clathrate-I Ba4Cu3Ge20
functional: optB86b-vdW
formation energy per atom: -0.3 eV/atom

wulfenite (PbMoO4)
functional: hybrid DFT (HSE06)
formation energy per atom: -1.8 eV/atom
experimental value: formation enthalpy -1052 kJ/mol (solution calorimetry)